Compound	Space group	System	experiment	Functional	Mean atomic volume [Å^3/atom]
Cd₄HgS₅	R3m	pressurized to 8 GPa	-	hybrid DFT (HSE06)	23.0
CsCaInBr₂Cl₄	C2	-	-	LDA+U	33.4
Bi₂SiO₅ (bismuth metasilicate)	Cmc2₁	-3% uniaxial strain parallel to [100]	-	r2SCAN+D3(BJ)-ATM+SOC	13.6
Mo₃Ag	P2/m	-	-	MS-PBEl	15.9
Mg₂Hg₂S₃Te	Cmmm	-	-	hybrid DFT (HSE06)	21.6
hexagonal perovskite barium nickel trioxide	-	biaxially strained by -1.5% in the (10-10) plane	unstrained BaNiO3 (P63/mmc): volume 13.20 Å³/atom (diffraction)	r2SCAN+rVV10	12.7
Ge2S2SeTe	P3m1	-	-	vdW-DF3-opt1	21.9
Na₂LaBiTeS₃	Pm	-0.5% uniaxial strain parallel to [001]	-	DFT (LDA)	25.4
SiTe	P63/mmc	-	-	r2SCAN+rVV10	24.6
NiAg₂Zn₃	P4/mmm	-	-	optB88-vdW	14.7
HgInAlTe₄	I-4	-	-	hybrid DFT (HSE06)	34.8
CsSbTeO₆	P312	-	-	MACE-MPA-0 (machine-learned potential)	19.0
Mo₄Ir₃Pt	Cmm2	-	-	PET-OMat-S (machine-learned potential)	15.0
Ba₂ZrNbO₆	Fm-3m	-	-	DFT (LDA)	13.9
BaSrCaFeO₅	Imm2	pressurized to 4 GPa	-	hybrid DFT (HSE06)	13.4
Ni3Sn	P63/mmc	-	volume 12.89 Å³/atom (diffraction)	BEEF-vdW	13.2
Na₂LiH₂At	I4/mmm	-	-	DFT (r2SCAN)	18.7
CaPtGeSi₂	I4mm	-	-	PET-OMat-S (machine-learned potential)	18.8
Ba4SiGeS4Se4	Pm	-1.5% uniaxial strain along [010]	-	r2SCAN+D3(BJ)-ATM	28.6
TaW₂Mo	Immm	-	-	PET-OMAD-S (machine-learned potential)	16.0
MgNi₂Al	P4/mmm	-	-	MACE-MPA-0 (machine-learned potential)	13.0
BaCa2Bi2	P-3m1	-	-	hybrid DFT (HSE06)	40.8
LaScGa₄	P6/mmm	-	-	DFT (LDA)	19.0
Sn₂GeSi	Pmm2	biaxially strained by -0.75% in the (001) plane	-	r2SCAN-L	27.7
Cd5HgZn2S8	P3m1	-	-	PET-OMAD-S (machine-learned potential)	23.4
chalcopyrite magnesium silicon diphosphide	I-42d	+2% uniaxial strain parallel to [110]	unstrained MgSiP2 (I-42d): volume 20.65 Å³/atom (diffraction)	BLYP	22.1
In₄PAsSb₂	R3m	pressurized to 1 GPa	-	GAM	32.6
TaTiPd₂Cu₂Al₂	P-4m2	-	-	DFT (r2SCAN)	14.5
AgTeF6	Fm-3m	+0.8% biaxial strain in the (111) plane	-	HISS	20.8
K2PbBr4	C2/m	-	-	hybrid DFT (HSE06)	37.3
anti-Ruddlesden-Popper Ca4Sb2O	I4/mmm	-	volume 25.53 Å³/atom (diffraction)	DFT-PBEsol	24.8
Ba3HfTi2O9	P-3m1	-	-	DFT-PBEsol	13.1